Simulation summary

Formula  Symmetry  Case  observed  Functional  Remark  Result
SrMg2FeH8  P-3m1  neutral H vacancy (next to 1 Fe), 36-atom cell  -  HSE06  -  calculated maximum gap around the Fermi energy 2.259 eV; calculated E_gap (HOMO-LUMO) 2.259 eV; M_tot per cell 1 Bohr magnetons; maximum local spin moment 0.650 Bohr magnetons
Mg4TeSe3  P-43m  neutral Mg vacancy, 32-atom cell  -  r2SCAN  -  calculated maximum gap around the Fermi energy 2.223 eV; calculated E_gap (HOMO-LUMO) 0.000 eV
trigonal MgZnO2  P3m1, #156  N atom occupying an O lattice site (N_{O}) (next to 1 Mg and 3 Zn), under +2.4% of biaxial strain in the (0001) plane, 8.33% N  Mg0.5Zn0.5O (alloy): band gap = 4.5 eV (film)  WC  -  calculated maximum gap around the Fermi energy 1.171 eV; calculated E_gap (HOMO-LUMO) 0.000 eV
monoclinic LaYTa2O8  P2, #3  Cl atom occupying an O lattice site (Cl_{O}) (site 1 of 4), 12.5% Cl  -  HSE06@PBE  -  calculated maximum gap around the Fermi energy 4.626 eV; calculated E_gap (HOMO-LUMO) 1.167 eV; M_tot per cell 1 Bohr magnetons; maximum local spin moment 0.597 Bohr magnetons
tetragonal PbTiO3  P4mm, #99  N atom occupying an O lattice site (N_{O}) (1-fold site), under +0.5% of biaxial strain in the (001) plane, 16.7% N  -  r2SCAN  doubtful: the moment doesn't fit the electron count, so bands are partly filled on this k-mesh  calculated maximum gap around the Fermi energy 1.125 eV; calculated E_gap (HOMO-LUMO) 0.000 eV
trigonal SnSi5C6  P3m1, #156  -  -  PBE+D3  -  calculated maximum gap around the Fermi energy 0.942 eV; calculated E_gap (HOMO-LUMO) 0.942 eV
monoclinic SnGe2SiO8  P2, #3  neutral vacant Ge site (Va_{Ge}) (site 2 of 2), 24-atom cell  -  PBEsol  -  calculated maximum gap around the Fermi energy 1.933 eV; calculated E_gap (HOMO-LUMO) 0.000 eV
trigonal Mg2ZnO3  P-3m1, #164  neutral Zn-on-Mg antisite defect (Zn_{Mg}), 24-atom cell  -  PBEsol+D3(BJ)  -  calculated maximum gap around the Fermi energy 2.712 eV; calculated E_gap (HOMO-LUMO) 2.712 eV
WO3  Cmcm  -  WO3 (monoclinic, P21/c): band gap = 2.8 eV  r2SCAN  -  calculated maximum gap around the Fermi energy 1.649 eV; calculated E_gap (HOMO-LUMO) 1.649 eV
tetragonal Hf3ZrO8  I-42m, #121  -  -  revPBE  -  calculated maximum gap around the Fermi energy 4.461 eV; calculated E_gap (HOMO-LUMO) 4.461 eV
tetragonal CdTe  I-4m2, #119  In atom occupying a Cd lattice site (In_{Cd}), under +0.75% of biaxial strain in the (001) plane, 1 in 16  undoped CdTe (cubic, F-43m): band gap = 1.45 eV  SCAN  doubtful: the moment doesn't fit the electron count, so bands are partly filled on this k-mesh  calculated maximum gap around the Fermi energy 0.766 eV; calculated E_gap (HOMO-LUMO) 0.000 eV
θ-Al2O3  C2/m, #12  neutral vacant O site (Va_{O}) (site 1 of 3), 30-atom cell  undoped Al2O3 (θ, C2/m): band gap = 7.4 eV  HSE06@PBE  -  calculated maximum gap around the Fermi energy 4.238 eV; calculated E_gap (HOMO-LUMO) 4.238 eV
cubic Si5Ge3  P-43m, #215  As atom occupying a Si lattice site (As_{Si}) (next to 4 Si), 1 in 40  -  GFN1-xTB (tight binding)  -  calculated maximum gap around the Fermi energy 0.301 eV; calculated E_gap (HOMO-LUMO) 0.000 eV
rhombohedral ScGaO3  R3c, #161  -  -  rSCAN  -  calculated maximum gap around the Fermi energy 4.175 eV; calculated E_gap (HOMO-LUMO) 4.175 eV
rhombohedral GaAlO3  R-3, #148  Si atom occupying a Ga lattice site (Si_{Ga}), 1 in 8  GaAlO3 (alloy, R-3c): band gap = 6.45 eV (film, XPS energy-loss onset)  AM05  -  calculated maximum gap around the Fermi energy 3.508 eV; calculated E_gap (HOMO-LUMO) 0.000 eV
Si9Ge3N16  P1  neutral N vacancy (site 7 of 16), 28-atom cell  -  revTPSS  -  calculated maximum gap around the Fermi energy 1.673 eV; calculated E_gap (HOMO-LUMO) 0.410 eV